DFT (PBE) predicts that a sheet of WMoTe4 has a lattice parameter along the a axis of 3.479 Å, a b of 6.330 Å, an average nearest-neighbor distance of 2.748 Å and a height difference Δz between the highest and lowest atoms of 4.154 Å.

When unstrained ZnCO3 (R-3c) is measured, the density is 4.4 g/cm³ (298 K). When unstrained ZnCO3 (smithsonite, R-3c) is measured, a = 4.653, c = 15.026 Å. DFT (PBEsol) gives calcite-type ZnCO₃ (uniaxially strained by +1.5% along [1-100]) a lattice parameter along the a axis of 4.703 Å, a lattice constant c of 14.80 Å, a ρ_calc of 4.452 g cm⁻³, an average nearest-neighbor distance of 1.451 Å, a minimum first-shell coordination distance d_min of Zn of 2.091 Å and a distance from Zn to its farthest first-shell neighbor of 2.125 Å.

DFT (PBEsol) gives Nb2TiVO8 in Cm (+1.5% uniaxial strain along [010]) a lattice parameter along the a axis of 12.14 Å, a b of 3.958 Å, a lattice constant c of 6.545 Å, a ρ_calc of 4.546 g cm⁻³, an average nearest-neighbor distance of 1.897 Å and a minimum first-shell coordination distance d_min of V of 1.849 Å.

When PtBi (NiAs type, P63/mmc) at ambient pressure is measured, a = 4.315, c = 5.49 Å (powder, 298 K, X-ray diffraction). DFT (PBEsol) predicts that NiAs-type PtBi in P63/mmc (at 1.5 GPa) has a lattice parameter along the a axis of 4.346 Å, a lattice constant c of 5.470 Å, a ρ_calc of 15.00 g cm⁻³, an average nearest-neighbor distance of 2.796 Å, a minimum first-shell coordination distance d_min of Bi of 2.857 Å and a distance from Bi to its farthest first-shell neighbor of 2.857 Å.

DFT (PBE) predicts that Na₂OsSe₄ in P-62m, #189 has a lattice parameter along the a axis of 13.21 Å, a lattice constant c of 3.090 Å, a ρ_calc of 5.886 g cm⁻³ and an average nearest-neighbor distance of 2.646 Å.

DFT (PBE) predicts that Li2SeO in P-6m2 has a lattice parameter along the a axis of 3.782 Å, a lattice constant c of 9.124 Å, a ρ_calc of 3.198 g cm⁻³ and an average nearest-neighbor distance of 2.232 Å.

PBE+U gives RbNaFeO₂ in C2/c, #15 a lattice parameter along the a axis of 6.601 Å, a b of 10.46 Å, a lattice constant c of 5.839 Å and a β (conventional cell) of 123.7 degrees.

DFT (PBE) gives TmFe₂Al in Pnma, #62 a lattice parameter along the a axis of 7.628 Å, a b of 6.315 Å and a lattice constant c of 5.527 Å.

DFT (PBE) gives a freestanding sheet of Sn₂SSe (uniaxial strain of +3.2% in the sheet plane, transverse to the shortest primitive vector) a lattice parameter along the a axis of 4.088 Å, a b of 4.612 Å, an average nearest-neighbor distance of 2.677 Å, a height difference Δz between the highest and lowest atoms of 8.445 Å, a minimum first-shell coordination distance d_min of S of 2.618 Å and a distance from S to its farthest first-shell neighbor of 2.696 Å.

DFT (PBEsol) predicts that La₂FeCoSi₂ in P-4m2, #115 has a lattice parameter along the a axis of 3.985 Å, a lattice constant c of 7.221 Å, a ρ_calc of 6.498 g cm⁻³, an average nearest-neighbor distance of 2.538 Å, a minimum first-shell coordination distance d_min of Fe of 2.298 Å and a distance from Fe to its farthest first-shell neighbor of 2.298 Å.

DFT (PBEsol) predicts that Ga₃P₂As in P3m1, #156 has a lattice parameter along the a axis of 3.896 Å, a lattice constant c of 9.543 Å, a ρ_calc of 4.580 g cm⁻³, an average nearest-neighbor distance of 2.367 Å, a minimum first-shell coordination distance d_min of Ga of 2.351 Å and a distance from Ga to its farthest first-shell neighbor of 2.446 Å.

DFT (PBEsol) predicts that Co₇Cu₃ in Amm2, #38 (uniaxially strained by -1% along [010]) has a lattice parameter along the a axis of 4.017 Å, a b of 2.430 Å, a lattice constant c of 21.72 Å, a ρ_calc of 9.447 g cm⁻³, an average nearest-neighbor distance of 2.426 Å and a minimum first-shell coordination distance d_min of Co of 2.419 Å.

DFT (PBE) gives Ni₂GaBi in Pmn2₁, #31 a lattice parameter along the a axis of 4.047 Å, a b of 6.229 Å, a lattice constant c of 5.182 Å, a ρ_calc of 10.07 g cm⁻³, an average nearest-neighbor distance of 2.539 Å and a minimum first-shell coordination distance d_min of Ni of 2.460 Å.

DFT (PBEsol) gives stannite Ag₂ZnSnTe₄ a lattice parameter along the a axis of 6.233 Å, a lattice constant c of 12.77 Å, a ρ_calc of 6.090 g cm⁻³, an average nearest-neighbor distance of 2.688 Å, a minimum first-shell coordination distance d_min of Ag of 2.717 Å and a distance from Ag to its farthest first-shell neighbor of 2.717 Å.

As measured, Ba2BiSbO6 (Fm-3m) has a = 8.579 Å (diffraction). r2SCAN meta-GGA predicts that Ba2BiSbO6 in Fm-3m has a lattice parameter along the a axis of 8.581 Å, a ρ_calc of 7.373 g cm⁻³, an average nearest-neighbor distance of 2.232 Å, a minimum first-shell coordination distance d_min of O of 1.993 Å and a distance from O to its farthest first-shell neighbor of 1.993 Å.

DFT (PBE) gives DyCr₂BP in Cmcm, #63 a lattice parameter along the a axis of 3.767 Å, a b of 10.45 Å and a lattice constant c of 7.116 Å.

Experimentally, unstrained CuGaO2 (R-3m) has a density of 6.034 g/cm³ (X-ray). DFT-LDA gives 2H-CuGaO₂ (under biaxial strain of -0.5% in the (11-20) plane) a lattice parameter along the a axis of 2.934 Å, a lattice constant c of 11.26 Å, a ρ_calc of 6.506 g cm⁻³, an average nearest-neighbor distance of 1.853 Å, a minimum first-shell coordination distance d_min of Ga of 1.964 Å and a distance from Ga to its farthest first-shell neighbor of 1.973 Å.

DFT (PBEsol) predicts that SiGe3O8 in Immm (+3% biaxial strain in the (001) plane) has a lattice parameter along the a axis of 5.845 Å, a b of 6.352 Å, a lattice constant c of 6.134 Å, a ρ_calc of 5.454 g cm⁻³, an average nearest-neighbor distance of 1.871 Å and a minimum first-shell coordination distance d_min of O of 1.806 Å.

Experiment gives Cu2ZnSnS4 (I-4) a = 5.432, c = 10.831 Å (295 K, neutron powder Rietveld refinement) and a density of 4.49 g/cm³ (tetragonal, directly measured density). DFT (PBE) predicts that kesterite-type Cu₂ZnSnS₄ has a lattice parameter along the a axis of 5.470 Å, a lattice constant c of 10.94 Å, a ρ_calc of 4.460 g cm⁻³, an average nearest-neighbor distance of 2.345 Å and a minimum Sn–neighbor distance d_min of 2.470 Å.

r2SCAN+D3(BJ) gives InGaSe₂ in P-6m2, #187 (under biaxial strain of -1.6% in the (0001) plane) a lattice parameter along the a axis of 3.819 Å, a lattice constant c of 16.70 Å, a ρ_calc of 5.392 g cm⁻³, an average nearest-neighbor distance of 2.527 Å, a minimum first-shell coordination distance d_min of Ga of 2.433 Å and a distance from Ga to its farthest first-shell neighbor of 2.476 Å.

DFT (PBEsol) predicts that CdMnS2 in Cm has a lattice parameter along the a axis of 6.824 Å, a b of 4.010 Å, a lattice constant c of 6.533 Å, a ρ_calc of 4.301 g cm⁻³, an average nearest-neighbor distance of 2.392 Å and a β (conventional cell) of 90.73 degrees.

DFT (PBE) predicts that SnGeSb4Te8 in C2/m (-1.6% biaxial strain in the (100) plane) has a lattice parameter along the a axis of 26.95 Å, a b of 4.241 Å, a lattice constant c of 7.538 Å, a ρ_calc of 6.582 g cm⁻³, an average nearest-neighbor distance of 2.978 Å and a minimum first-shell coordination distance d_min of Te of 2.957 Å.

rev-vdW-DF2 gives WReS4 in P-6m2 (at 2 GPa) a lattice parameter along the a axis of 3.144 Å, a lattice constant c of 11.97 Å, a ρ_calc of 8.072 g cm⁻³, an average nearest-neighbor distance of 2.407 Å and a ⟨d⟩ from the W site to its 6 NNs of 2.410 Å.

r2SCAN meta-GGA gives Na₃LiZn₂S₄ in Imm2, #44 (uniaxially strained by +0.8% along [100]) a lattice parameter along the a axis of 3.926 Å, a b of 8.505 Å, a lattice constant c of 11.84 Å, a ρ_calc of 2.815 g cm⁻³, an average nearest-neighbor distance of 2.477 Å and a minimum first-shell coordination distance d_min of Li of 2.312 Å.